First-principles data

Experiment gives RhHf (Pm-3m) a volume of 16.80 Å³/atom (diffraction). With r²SCAN+rVV10, we obtain for RhHf (Pm-3m) a mean atomic volume of 17.0 Å^3/atom.
When Rh3Ti (Pm-3m) is measured, a = 3.823 Å (L1_2). Calculations on L12 Rh3Ti with vdW-DF2 yield a unit-cell parameter a of 3.947 Å.
In the lab, Sb2O5 (C2/c) shows a formation enthalpy of -230 kcal/mol (291 K). With SCAN, we obtain for diantimony pentoxide (C2/c) a ΔH_f of -1.33 eV atom⁻¹.
When LiLuF4 (I41/a) is measured, the band gap is 10.4 eV (scheelite, single crystal). Calculations on LuLF (I41/a) with vdW-DF3-opt2 yield a calculated minimum direct band gap of 7.34 eV.
In experiments on TaYbBa2O6 (Fm-3m), a = 8.39 Å (diffraction). With GGA-PBEsol, we obtain for cubic double perovskite TaYbBa2O6 a unit-cell parameter a of 8.362 Å.
In experiments on Ba5In4Te4S7 (Imm2), the volume is 31.43 Å³/atom (293 K, diffraction). With HSE06, we obtain for Ba5In4Te4S7 (Imm2) a mean atomic volume of 32.2 Å^3/atom.
When CsPb2Br5 (I4/mcm) is measured, the bulk modulus is 11.5 GPa (tetragonal layered, high-pressure diffraction). With optB86b-vdW, Reuss's bound, as under hydrostatic pressure, we obtain for tetragonal CsPb2Br5 (I4/mcm) a bulk elastic modulus of 17 GPa.
In experiments on AgI (P63mc), the formation enthalpy is -62 kJ/mol (at 298 K, from a thermochemical table). With GGA-PBE, we obtain for β-silver(I) iodide (P63mc) a ΔH_f of -0.27 eV atom⁻¹.
Experimentally, LiCoO2 (R-3m) has a shear modulus of 80 GPa (pulse-echo ultrasound), a Young's modulus of 191 GPa (nanoindentation) and a Poisson's ratio of 0.24 (pulse-echo ultrasound). With AM05, we obtain for layered lithium cobaltate a rigidity modulus μ of the isotropic aggregate of 88.8 GPa, a Young's modulus (isotropic average) of 223 GPa, a ν (polycrystalline) of 0.257, an elastic stiffness constant C11 of 360 GPa, an elastic stiffness constant C12 of 107 GPa and an elastic stiffness constant C13 of 68.4 GPa.
With LAK, we obtain for Hg3Cs2I8 (Cm) a unit-cell parameter a of 7.522 Å, a b-axis lattice constant of 22.534 Å, a length of lattice vector c of 7.879 Å and an angle β between lattice vectors a and c of 109.59 °.
When CaSiN2 (Pbca) is measured, the volume is 12.11 Å³/atom (150 K, diffraction). Calculations on orthorhombic calcium silicon nitride with vdW-DF2 yield a mean atomic volume of 12.7 Å^3/atom.
Experiment gives LiZnN (F-43m) a volume of 9.67 Å³/atom (diffraction). Calculations on Nowotny–Juza lithium zinc nitride with GGA-PBE yield a mean atomic volume of 9.9 Å^3/atom.
As measured, BN (F-43m) has a highest zone-centre phonon of 1056 cm⁻¹ (zinc blende (cubic), Raman scattering). Calculations on BN (F-43m) with r²SCAN+D3 (remark: without LO-TO splitting) yield a highest Γ-point phonon frequency of 1053 cm-1.
Experiment gives NiF2 (P42/mnm) a bulk modulus of 120.7 GPa (adiabatic). With revPBE, we obtain for rutile nickel difluoride (P42/mnm) a bulk elastic modulus of 94 GPa.
In experiments on Bi2PbS4 (Pnma), the bulk modulus is 43.9 GPa (galenobismutite, single crystal, single-crystal X-ray diffraction). Calculations on galenobismutite (Bi2PbS4) with HSE06+D3 yield a bulk elastic modulus of 60 GPa.
In experiments on Bi (R-3m), a = 4.546 Å (rhombohedral). With HSE06, we obtain for rhombohedral bismuth a unit-cell parameter a of 4.515 Å and a length of lattice vector c of 12.221 Å.
In the lab, AlTa4C3 (P63/mmc) shows a = 3.08, c = 23.7 Å (MAX phase). With GGA-PBEsol, we obtain for AlTa4C3 MAX phase a unit-cell parameter a of 3.111 Å and a length of lattice vector c of 24.066 Å.
With r²SCAN+rVV10, we obtain for orthorhombic Ni4B3 a binding energy per atom relative to free atoms of 5.80 eV atom⁻¹.
When Mo2BC (Cmcm) is measured, the Young's modulus is 460 GPa (orthorhombic). With PBE+D3, we obtain for Mo2BC (Cmcm) a rigidity modulus μ of the isotropic aggregate of 201 GPa, a Young's modulus (isotropic average) of 503 GPa, a ν (polycrystalline) of 0.251, an elastic stiffness constant C11 of 558 GPa, an elastic stiffness constant C12 of 212 GPa and an elastic stiffness constant C13 of 231 GPa.
When FeAl2O4 (Fd-3m) is measured, the formation enthalpy is -472.18 kcal/mol (298 K). With RPBE, we obtain for FeAl2O4 (Fd-3m) a ΔH_f of -2.22 eV atom⁻¹.
In experiments on BiB3O6 (C2), the volume is 11.13 Å³/atom (diffraction). With r²SCAN0, we obtain for α-BiBO a mean atomic volume of 11.2 Å^3/atom.
In experiments on MnPSe3 (R-3), the band gap is 2.5 eV. Calculations on manganese phosphorus triselenide (R-3) with SCAN yield a calculated minimum direct band gap of 1.70 eV.
With HSEsol, we obtain for half-Heusler NiTiSb a Ti spin moment of 0.67 μB.
With r²SCAN+D4, we obtain for L12 IrMn3 (Pm-3m) a net magnetization of 0.92 μ_B/atom.
Calculations on lithium metagermanate (Cmc21) with optB86b-vdW yield a bulk elastic modulus of 73 GPa.
In experiments on TmPO4 (I41/amd), the bulk modulus is 144 GPa (zircon, 300 K, high-pressure XRD). Calculations on TmPO4 (I41/amd) with HSE06+D3 yield a bulk elastic modulus of 169 GPa.
With LAK, we obtain for FeGe2 (I4/mcm) a ΔH_f of 0.28 eV atom⁻¹.
Measurements on TiNi (Pm-3m) find a C44 of 40 GPa (B2). Calculations on B2 nickel titanium with rVV10 yield an elastic stiffness constant C33 of 180 GPa, an elastic stiffness constant C44 of 49.0 GPa and an elastic stiffness constant C66 of 49.0 GPa.
With r²SCANh, we obtain for Ga2BaSi2O8 (C2/c) a unit-cell parameter a of 13.473 Å, a b-axis lattice constant of 13.223 Å, a length of lattice vector c of 8.736 Å and an angle β between lattice vectors a and c of 100.85 °.
In experiments on RbI (Fm-3m), the zone-centre LO phonon is 106 cm⁻¹ (at 77 or 295 K). Calculations on B1 rubidium iodide with BLYP yield a highest Γ-point phonon frequency including LO-TO splitting of 88.9 cm-1 and a LO phonon frequency at Γ of 88.9 cm-1.
Calculations on ZrGeTe4 (Cmc21) with B3LYP (remark: it relaxed far from the starting structure) yield a calculated minimum direct band gap of 1.76 eV.
With GGA-PBE, we obtain for ZnGdCsTe3 (Cmcm) a Gd spin moment of 6.89 μB.